First-principles data

Formula; Space group; experiment; Functional; Atomic volume [A^3/atom]
BaYGe2; P21/c; -; r2SCAN meta-GGA; 28.4
Mg4HfN4; Pnnm; -; r2SCAN meta-GGA; 12.3
Na2B6Se3; R-3c; -; r2SCAN meta-GGA; 16.1
Au2WSiTe5; P-1; -; r2SCAN+rVV10; 27.6
Sc4BBi2; P-3m1; -; r2SCAN meta-GGA; 23.0
Nb4Ge3; P6_3/mcm; -; r2SCAN meta-GGA; 16.6
BaAg2Te2O8; C2; -; r2SCAN meta-GGA; 16.0
PdZrO3; P-1; -; r2SCAN meta-GGA; 12.2
Al4Ge3; P-4m2; -; r2SCAN meta-GGA; 19.2
V2SiO4; Imma; -; r2SCAN+U; 10.2
Ir2Si3; Pnma; -; r2SCAN meta-GGA; 14.5
CaSiO3 (calcium metasilicate); I4/mcm; CaSiO3 (P-1): volume = 13.23 Å³/atom (diffraction); r2SCAN meta-GGA; 9.1
La2SbO5; P2_1; -; r2SCAN+rVV10; 15.5
Al2RuVO6; R3; -; r2SCAN+U; 9.4
Y3RuSb6; Pmmn; -; r2SCAN+rVV10; 26.1
BaRu2O5; P3m1; -; r2SCAN meta-GGA; 12.6
YSi5; P1; -; r2SCAN meta-GGA; 20.6
NiOsO3(OH); Pm; -; r2SCAN+U; 9.3
LuGaO; Pc; -; r2SCAN meta-GGA; 15.9
TiZnSn6; P-3; -; r2SCAN meta-GGA; 29.8
ZrMo2O5; P-1; -; r2SCAN meta-GGA; 11.6
Zn2Ti3O8; P-4; -; r2SCAN meta-GGA; 14.9
BaV3NS4; C2/m; -; r2SCAN meta-GGA; 19.0
Ta2Mn; I4/mmm; -; r2SCAN meta-GGA; 15.5
La3AcAl4O12; Cmmm; -; HSE06 hybrid DFT; 11.0
In2HfO5; P21/c; -; r2SCAN meta-GGA; 12.7
CoGeMoSe6; Pnma; -; r2SCAN+rVV10; 20.7
NiTe3; R-3; -; r2SCAN+rVV10; 24.5
Ti3Cu3Sb4; R-3m; -; r2SCAN+rVV10; 19.0
MgHfS2; P6_3/mmc; -; r2SCAN+rVV10; 17.1
cesium silver indium chloride double perovskite; -; volume = 28.68 Å³/atom (213 K, diffraction); HSEsol; 28.1
Sr(CF4)6(PF6)2; R-3; -; r2SCAN+rVV10; 13.2